Computed values

compound; space group; case; functional; result; observed
ilmenite cobalt metatitanate; -; -1.5% biaxial strain in the (10-10) plane; MACE-MPA-0 (machine-learned potential); "strain energy per atom 3.913 meV per atom; direction-averaged in-plane stress σip (positive for tension) -3.941 GPa"; -
monoclinic W3ZrSi5; Cm; -; GGA-PBEsol; volume per atom 15 A^3/atom; -
TiSTe; -; sheet, +1% uniaxial strain along a shortest lattice vector; r²SCAN; theoretical E_gap 0.0 eV; -
trigonal MgCdZnTe3; P3m1; -; SevenNet-l3i5 (machine-learned potential); "modulus of rigidity (Hill average) 13.88 GPa; Hill Young's modulus EH 36.93 GPa; elastic modulus C11 58.12 GPa; elastic modulus C12 26.78 GPa; elastic modulus C13 22.94 GPa; elastic modulus C33 64.86 GPa"; -
tetragonal Pb3Zn3S2Se4; P4mm; -; GGA-PBE; volume per atom 25 A^3/atom; -
orthorhombic GeS (germanium monosulfide); Cmcm; -; revPBE; theoretical minimum direct band gap 0.906 eV; GeS (Pnma): smallest direct gap 1.59 eV (single crystal, 295 K, photoreflectance)
cubic Fe2GeS4 (iron germanium sulfide); Fd-3m; +0.8% biaxial strain in the (001) plane; GGA-PBEsol; "DOS near EF (about ±0.4 eV) 0.576 states/eV per atom; strain energy per atom 0.961 meV per atom; direction-averaged in-plane stress σip (positive for tension) 1.302 GPa"; -
rhombohedral MnCoNi6; R-3m; -; GGA-PBEsol; "a 3.929 Å; c-axis lattice parameter 19.24 Å; calculated density 9.026 g/cm3; average distance from each atom to its closest neighbor 2.393 Å"; -
Nb2Ti3N5; I4/mmm; +3% uniaxial strain along [100]; r²SCAN; volume per atom 10 A^3/atom; -
h-boron nitride; -; at 1 GPa; LDA; volume per atom 8 A^3/atom; BN (P63/mmc) at ambient pressure: volume 9.04 Å³/atom (diffraction)
GeHf5N8; I-4; -; PET-OMat-S (machine-learned potential); "elastic modulus C44 71.11 GPa; Voigt-Reuss-Hill Poisson ratio ν_VRH 0.367"; -
In2GaP3; C2221; -; GGA-PBE; mh* (harmonic average over directions) 0.183 m_e; -